Computed values

Within r²SCAN, the (11$\bar{2}$0) face of CrLiSe$_2$ in P$\bar{3}$m1, no. 164 (10.9 Å film) is found to have a max. atomic spin moment m$_s$ of 3.093 Bohr magnetons.
Within HSE, the (100) face of As$_2$BaNiV in I$\bar{4}$m2, no. 119 (7.9 Å film) is found to have a max. atomic spin moment m$_s$ of 1.970 Bohr magnetons.
Within GGA-PBEsol, the neutral O interstitial in B$_2$MnW$_2$ in P4/mbm, no. 127 (30-atom cell) (remark: not the ground state; doubtful) is found to have a max. atomic spin moment m$_s$ of 1.627 Bohr magnetons.
MgO$_8$V$_2$Zn$_3$ in R$\bar{3}$m, no. 166 was studied in HSE, where its max. atomic spin moment m$_s$ equals 1.107 Bohr magnetons.
The (10-10) surface of CsMnBr3 in P63/mmc (6.5 Å film) was studied in r²SCAN+rVV10 (remark: not the ground state), where its max. atomic spin moment m$_s$ equals 4.603 Bohr magnetons.
perovskite scandium chromite was studied in HISS (remark: not the ground state), where its max. atomic spin moment m$_s$ equals 2.581 Bohr magnetons. When it is measured, the ordered moment is 2.7 μB (for Cr, 1.5 K, neutron powder diffraction).
Within GGA-PBEsol, Rb2NiCl5 in I4mm is found to have a max. atomic spin moment m$_s$ of 0.648 Bohr magnetons.
A N dopant on an O site (site 4 of 4) in Na4CoO4 in P-1 (1 in 16) was studied in GGA-PBEsol (remark: not the ground state), where its max. atomic spin moment m$_s$ equals 2.913 Bohr magnetons.
rhombohedral RbMoBr6 in R-3m was studied in HSE, where its max. atomic spin moment m$_s$ equals 0.942 Bohr magnetons.
Ag$_2$Cr$_2$MnS$_6$ in C2/m, no. 12 was studied in HSE, where its max. atomic spin moment m$_s$ equals 3.481 Bohr magnetons.
A Ni dopant on a Sn site in Cu2HgSnTe4 in I-42m (1 in 4) was studied in HSE (remark: doubtful), where its max. atomic spin moment m$_s$ equals 1.256 Bohr magnetons.
Within HSE, K2TiF5 in Immm is found to have a max. atomic spin moment m$_s$ of 0.785 Bohr magnetons.
Bi$_2$ClEuO$_4$ in P4/mmm, no. 123 was studied in HSE12s, where its max. atomic spin moment m$_s$ equals 5.984 Bohr magnetons.
Within HSE, the (10$\bar{1}$1) face of NiSnO$_3$ (nickel(II) stannate) in R$\bar{3}$, no. 148 (8.6 Å film) is found to have a max. atomic spin moment m$_s$ of 1.731 Bohr magnetons.
Within GGA-PBEsol, CuF$_4$Na$_2$ in P2$_1$/c, no. 14 is found to have a max. atomic spin moment m$_s$ of 0.705 Bohr magnetons.
A neutral La vacancy defect (site 1 of 2) in La$_2$NaO$_6$Ta in R3, no. 146 (30-atom cell) was studied in r²SCAN (remark: doubtful: the cell, or its vacuum, may be too small for this result), where its max. atomic spin moment m$_s$ equals 0.969 Bohr magnetons.